Calculated properties

UAuSn (P-6m2) by DFT-r2SCAN => calculated band gap 0.00 eV; vs expt.: UAuSn (CaIn2 type, P63/mmc): band gap 0 eV (metallic, no gap)
Co3Cu (P63/mmc) by DFT-r2SCAN => calculated band gap 0.00 eV
Ba2Rh9In7 (P6mm), nonmagnetic calculation by DFT-r2SCAN => calculated band gap 0.00 eV
Sr4SiI3Br (C2/m) by DFT-r2SCAN => calculated band gap 0.65 eV
Nb4I9Cl3 (P1) by DFT-HSE06 => calculated band gap 1.02 eV
SrLuCuS3 (Cmcm) by DFT-PBE => calculated band gap 1.32 eV
Ba2HgSb2 (Cmc21) by DFT-HSE06 => calculated band gap 0.50 eV
LiAlSiO4 (C2221) by DFT-HSE06 => calculated band gap 7.01 eV
KFeHfTe4 (Cm) by DFT-r2SCAN => calculated band gap 0.52 eV
YH3 (P63) by GW (G0W0@r2SCAN) => calculated band gap 1.31 eV; vs expt.: YH3 (hexagonal, P-3c1): band gap 2.6 eV
Na2AgAs (Cmcm) by DFT-PBE => calculated band gap 0.72 eV
CsInBr3 (P-3m1) by DFT-HSE06 => calculated band gap 3.11 eV
Ag2Te4IBr (P1) by DFT-HSE06 => calculated band gap 1.70 eV
SbNH3Cl5 (P1) by DFT-HSE06 => calculated band gap 4.22 eV
NaAgI2 (I-42d) by r2SCAN+rVV10 => calculated band gap 2.51 eV
RhPSe (P213) by DFT-HSE06 => calculated band gap 1.85 eV
Cu2ZnO2 (P41212) by DFT-HSE06 => calculated band gap 1.76 eV
GeTe (P213) by HSEsol => calculated band gap 0.44 eV; vs expt.: GeTe (R3m): optical gap 0.8 eV (crystalline, approximate absorption edge, probably Burstein-shifted above the true gap)
MnFeIn2O6 (P1) by r2SCAN+U => calculated band gap 1.06 eV
LuRhBi (P-62m) by DFT-r2SCAN => calculated band gap 0.00 eV
SbAs (R3m) by DFT-HSE06 => calculated band gap 0.00 eV; vs expt.: band gap 0 eV (metallic, no gap)
Ca2SiS4 (Fd-3m) by DFT-HSE06 => calculated band gap 1.74 eV
K2Li3Mn3O8 (C2) by r2SCAN+U => calculated band gap 0.70 eV
CoCl2 (Fm-3m) by DFT-HSE06 => calculated band gap 3.52 eV; vs expt.: CoCl2 (R-3m): optical gap 3.35 eV (single crystal, charge-transfer absorption edge)
Li2BeF4 (P-3m1), start: r²SCAN by GW (G0W0@r2SCAN) => calculated band gap 14.02 eV
Ca2AuN (Cmcm) by DFT-HSE06 => calculated band gap 0.00 eV
InAlSnCl6 (Pna21) by DD-RSH-CAM with spin-orbit coupling => calculated band gap 5.32 eV
Ba2LaTaO6 (I4/m) by DD-r2SCANH with spin-orbit coupling => calculated band gap 6.02 eV
CaZnOS (R3m) by r2SCANh => calculated band gap 3.59 eV; vs expt.: CaZnOS (P63mc): optical gap 4.5 eV (the peak of the host exciton's band, not its onset, at 10 K, by luminescence excitation spectroscopy, on a powder)
Cs2NaInF6 (Fm-3m) by an optimally tuned hybrid with spin-orbit coupling => calculated band gap 10.48 eV
Li2AgLuCl6 (C2/m) by DFT-r2SCAN => calculated band gap 4.12 eV
Ba4As2O (I4mm) by DFT-HSE06 => calculated band gap 1.26 eV